Compound, Space group, Case, Method, Volume [Å³/atom], experimental value
monoclinic Al4Se3S3, Cm, [001] axis strained uniaxially by +1%, r2SCAN+D3(BJ), 21.3, -
Ag2Se, P212121, -, SCAN+rVV10, 19.5, "volume 19.86 Å³/atom (290 K, diffraction)"
rhombohedral YTiP2 (yttrium titanium phosphide), R-3m, -, rMS-RPBEl, 18.9, -
orthorhombic Hf4N4At3Br, Fmm2, -, vdW-DF2, 26.4, -